Crystal	Symmetry	System	Functional	Remark	Result	observed
orthorhombic KBaRu2O6	Pmmm, #47	-	DFT-PBEsol	-	density 6.527 g/cm³; lattice constant a 3.912 Å; lattice constant b 3.935 Å; lattice constant c 7.842 Å; mean distance from the Ru site to its 6 nearest neighbours 1.963 Å	-
YCuNiB2C	I-4m2	-	DFT-r2SCAN	-	density of states within about 0.2 eV of the Fermi level 0.454 states/eV per atom; Drude plasma energy (mean over directions) 4.737 eV; Drude plasma energy (in the basal plane) 4.970 eV; Drude plasma energy (along c) 4.234 eV; resistivity times mean free path, ρλ (mean over directions) 11.00 10⁻¹⁶ Ω m²; resistivity times mean free path, ρλ (in the basal plane) 9.639 10⁻¹⁶ Ω m²	-
orthorhombic MgZnO2	Cmmm, #65	-0.75% biaxial strain parallel to (001)	DFT-PBEsol	-	volume 12 Å³ per atom	-
rhombohedral SrZrN2	R-3m, #166	-	DFT-PBEsol	-	shear modulus (Hill average) 117.2 GPa; Young's modulus (Hill average) 283.6 GPa; elastic constant C11 326.0 GPa; elastic constant C12 82.49 GPa; elastic constant C13 76.50 GPa; elastic constant C33 344.9 GPa	-
wurtzite cadmium sulfide	P6_3mc, #186	uniaxial strain ∥ [0001]: +2%	DFT-r2SCAN	-	volume 26 Å³ per atom	unstrained CdS (P63mc): volume 25.12 Å³/atom (diffraction)
CsLi3Br4	Pm-3m	-	AM05	-	volume 32 Å³ per atom	-
Mg4ZnSe5	I-4m2	-	PET-OMat-S (machine-learned potential)	-	bulk modulus 46 GPa	-
CaMg2P2O8	R-3	-	DFT (LDA)	doubtful	hole mass (harmonic mean over directions) 3.155 m_e	-
PtNi3Ge2	P4mm	-	mBEEF	doubtful: it includes the strain energy of another functional's geometry	formation energy -0.4 eV per atom	-
orthorhombic AlBN2	Pmn2_1, #31	+2% biaxial strain parallel to (100)	DFT-HSE06	-	theoretical smallest direct gap 6.071 eV	-
Ti3VCN	Imm2	-	DFT-r2SCAN	-	formation energy -1.0 eV per atom	-
orthorhombic Sr2AuNi2	Immm, #71	-	BEEF-vdW	-	formation energy -0.3 eV per atom	-
rhombohedral Na2LiAu3C6	R32, #155	-	DFT-r2SCAN	-	static dielectric constant 7	-
monoclinic YMoN3	P2_1/m, #11	-	PET-OMAD-S (machine-learned potential)	-	formation energy -1.0 eV per atom	-
rhombohedral Ni2SnSb	R-3m, #166	-	DFT-PBEsol	-	density of states within about 0.2 eV of the Fermi level 0.632 states/eV per atom; mean Fermi velocity 7.274 10⁵ m/s	-
wurtzite beryllium oxide	P6_3mc, #186	uniaxial ε_[11-20] = +2%, ε_⊥ = 0	DFT-PBEsol	-	energy relative to the unstrained cell 3.240 meV/atom; uniaxial stress, positive in tension 8.258 GPa	-
monoclinic Ca3Sn2PbTe6	C2/m, #12	-	optB88-vdW	-	formation energy -1.1 eV per atom	-
cubic Sr2AlAsO6	Fm-3m, #225	uniaxial ε_[111] = +2%, ε_⊥ = 0	DFT-PBEsol	doubtful: two programs disagree under PBEsol	theoretical smallest direct gap 1.132 eV	-
trigonal Ti4S2Se5Te	P3m1, #156	cell parameters taken from Hf4S2Se5Te	r2SCAN+D3(BJ)	-	mean distance to the nearest neighbour 2.573 Å; mean distance from the Ti site to its 6 nearest neighbours 2.596 Å	-
tetragonal PdSn2	I4/mcm, #140	-	WC	-	density of states within about 0.2 eV of the Fermi level 0.420 states/eV per atom	-
Ag3As11	Cm	-	HSEsol	-	theoretical smallest direct gap 1.151 eV; hole mass (harmonic mean over directions) 0.365 m_e	-
rhombohedral Ba3SeO6	R-3, #148	-	TM	-	theoretical band gap 3.1 eV	-
Ti2Sn3S4Se6	P3m1	-	HSE06+D3(BJ)	-	formation energy -0.8 eV per atom	-
orthorhombic Ba2Ir2RhAuB4	C222, #21	-	DFT-HSE06	-	lowest optical phonon at the zone centre (negative if imaginary) 71.46 cm⁻¹	-
tetragonal Zr2Al	I4/mcm, #140	-	DFT-PBEsol	-	density of states within about 0.2 eV of the Fermi level 1.113 states/eV per atom	-
AsOBr	P4/nmm	-	DFT-r2SCAN	-	theoretical band gap 1.7 eV	-
1T-tin diselenide	P-3m1, #164	uniaxial strain ∥ [0001]: -1%	r2SCAN+D3(BJ)	-	volume 26 Å³ per atom	unstrained SnSe2 (P-3m1): volume 25.73 Å³/atom (diffraction)
rhombohedral MgZn2Al2O6	R3m, #160	-	optB88-vdW	-	formation energy -2.7 eV per atom	-
cubic BaPt4Cd	F-43m, #216	+1% biaxial strain parallel to (001)	PET-MAD-S 1.6 (machine-learned potential)	-	lowest optical phonon at the zone centre (negative if imaginary) 62.34 cm⁻¹	-
CsNa2YCl6	R3	-	DFT (LDA)	doubtful	hole mass (harmonic mean over directions) 2.879 m_e	-
tetragonal BaSn2Ge2	I4/mmm, #139	-	DFT-PBEsol	-	formation energy -0.3 eV per atom	-
HfTiAsP	P63mc	-	DFT-PBEsol	-	bulk modulus 142 GPa	-